Computed values

rock salt ScS (space group Fm-3m, no. 225)
functional: r2SCAN meta-GGA
G: 58.9 GPa
E: 149 GPa

Ba₄ZnFe₄O₁₁ (space group I-4, no. 82)
functional: r2SCAN+U
ΔEf: -2.21 eV/atom

dolomite-type MgSn(BO₃)₂
functional: HSE06 hybrid DFT
calculated lowest direct bandgap: 6.00 eV

Cs₃CuC₄ (space group R-3m, no. 166)
functional: HSE06 hybrid DFT
calculated energy gap: 3.87 eV

ScMgPd (space group P-62m)
functional: r2SCAN meta-GGA
bulk modulus B: 86 GPa

Cs3PtO4 (space group I4/mmm)
functional: r2SCAN+rVV10
ΔEf: -1.26 eV/atom

BiCuMo2O8 (space group I-4)
functional: r2SCAN meta-GGA
magnetic moment: 0.00 μB per atom

CsReCl₄ (space group I4/mcm, no. 140)
functional: a study of an altermagnet's splitting in HSE06 (with r2SCAN+rVV10's k-mesh correction)
HSE06 mean altermagnetic band splitting: 0.030 eV

Tl₄PbSe₃ (space group I4/mcm, no. 140)
functional: HSE06 hybrid DFT
calculated energy gap: 0.20 eV
lab value: Tl4PbSe3 (tetragonal, P4/ncc): band gap = 0.34 eV (single crystal, ellipsometry / UV-vis diffuse reflectance)

LiNiSbO₄ (space group Imma, no. 74)
functional: r2SCAN meta-GGA
highest magnetic moment on any atom: 1.64 μB
net magnetization: 0.00 T
FM stabilisation energy against the most favourable competing order: -8 meV per magnetic atom

K₃Ag (space group Fm-3m, no. 225)
functional: r2SCAN meta-GGA
ΔEf: 0.17 eV/atom

(HClO)₂(Cl₂) (space group P2₁/c, no. 14)
functional: PBE+D3
calculated density: 1.80 g/cc

Rb₃Y₄Sb₃S₁₂ (space group P-1, no. 2)
functional: HSE06 hybrid DFT
calculated lowest direct bandgap: 2.49 eV

Au2HgP2 (space group Cmcm)
functional: r2SCAN+rVV10
magnetic moment: 0.00 μB per atom

BeAl2S4 (space group I-4)
functional: HSE06 hybrid DFT
calculated lowest direct bandgap: 3.92 eV

CsAgH₂ (space group R-3c, no. 167)
functional: DD-RSH-CAM with spin-orbit coupling
calculated energy gap: 3.52 eV